Crystal & Symmetry & System & Method & Remark & Result & experiment \\
\hline
vanadium(IV) sulfide (VS$_{2}$) & - & nanosheet, under an in-plane biaxial strain of +1% & HSE06 hybrid DFT & - & largest atomic spin magnetic moment 1.067 Bohr magnetons & - \\
CaFeReO$_{6}$ & Pc, monoclinic & - & r2SCAN meta-GGA & - & largest atomic spin magnetic moment 4.090 Bohr magnetons & - \\
Cs$_{2}$Mn$_{3}$ZrF$_{12}$ & R$\bar{3}$m, rhombohedral & - & PBE+U & - & largest atomic spin magnetic moment 4.670 Bohr magnetons & - \\
spinel CuGa2O4 & Fd-3m & - & vdW-DF-cx & not the ground state & largest atomic spin magnetic moment 0.545 Bohr magnetons & - \\
YFe$_{4}$Ge$_{2}$ & Pnnm, orthorhombic & - & DFT (PBE) & - & largest atomic spin magnetic moment 2.260 Bohr magnetons & ordered moment = 0.63 μB (polycrystal, for Fe, 1.5 K, neutron powder diffraction) \\
LiVP$_{3}$O$_{10}$H & C2, monoclinic & - & DFT (PBE) & - & largest atomic spin magnetic moment 1.816 Bohr magnetons & - \\
LiNbO3-type manganese metastannate & - & biaxially strained by -1.5% in the (0001) plane & DFT (PBEsol) & - & largest atomic spin magnetic moment 4.300 Bohr magnetons; strain energy 5.231 meV per atom; mean in-plane stress σ$_{∥}$ (positive = tensile) -4.545 GPa & - \\
Co3TeF12 & I4/mmm & - & r2SCAN meta-GGA & - & largest atomic spin magnetic moment 3.170 Bohr magnetons & - \\